Calculated properties

NiZnSn₂O₆ (space group No. 146) / DFT-r2SCAN / net spin moment 0.0 μ_B/atom
ScInN₂ (space group No. 166), (0001) in-plane biaxial strain of -3.6% / DFT-PBEsol / a 3.129 Å / c-axis lattice parameter 15.86 Å / ρ 6.953 g/cc / average nearest-neighbour interatomic distance 2.220 Å / minimum first-shell coordination distance d_min of In 2.278 Å / distance from indium to the furthest atom in its first coordination sphere 2.278 Å
SiI₃ (space group No. 12) / SevenNet-l3i5+D3(BJ) (machine-learned potential) / cell volume per atom 40 Å³/atom [experiment: SiI3 (R-3): volume = 40.90 Å³/atom (173 K, diffraction)]
HfSn2SSe5, sheet, +1% uniaxial strain along a shortest lattice vector / HSE06@PBE (remark: doubtful) / ionization potential 6.5 eV
Ni2Ga (space group Cmmm) / DFT-PBEsol / formation energy -0.2 eV atom⁻¹
HfSiC₂ (space group No. 186) / DFT-r2SCAN / direction-averaged hole mass mh (harmonic mean) 0.494 m0
GeSi₃C₃Sn (space group No. 156), (101̄0) in-plane biaxial strain of +0.75% / DFT-PBEsol / c-axis lattice parameter 11.59 Å / ρ 4.590 g/cc / average nearest-neighbour interatomic distance 1.993 Å / minimum first-shell coordination distance d_min of Ge 2.291 Å / distance from germanium to the furthest atom in its first coordination sphere 2.400 Å / lattice strain Δd/d0 of the (101̄0) planes -0.512 %
Na₂Ta₂P₃Cl₃ (space group No. 38) / DFT-r2SCAN (remark: doubtful: it includes the strain energy of another functional's geometry) / formation energy -0.7 eV atom⁻¹
SnSrHf₂O₆ (space group No. 38) / DFT-PBE / computed Eg 3.4 eV
MgO (space group F-43m) / PET-OMat-S+D3(BJ) (machine-learned potential) / B0 120 GPa [experiment: MgO (periclase, Fm-3m): bulk modulus = 160 GPa (single crystal, 298 K, adiabatic)]
RbCuFeF₅ (space group No. 74) / PBE+U / net spin moment 0.6 μ_B/atom
ZnIn₂Se₄ (space group No. 39) / DFT-PBEsol / distance from selenium to the furthest atom in its first coordination sphere 2.652 Å
S (space group No. 152) / DFT (LDA) (remark: doubtful: it relaxed to a cell whose proportions differ from the given one's by over 8%) / C13 25.00 GPa / C33 142.2 GPa / C44 27.34 GPa / Poisson's ratio (Voigt–Reuss–Hill average) 0.272 [experiment: S (amorphous, glassy): Poisson's ratio = 0.379 (273 K)]
Ga3Al3NAs5 (space group Pmm2) / DFT (LDA) / cell volume per atom 20 Å³/atom
Ta₃VS₇Se (space group No. 156) / PBE+D3(BJ) / net spin moment 0.1 μ_B/atom
Pd₃Nb₂Se₈ (space group No. 55), (010) in-plane biaxial strain of -1.2% / MACE-MPA-0+D3(BJ) (machine-learned potential) / cell volume per atom 22 Å³/atom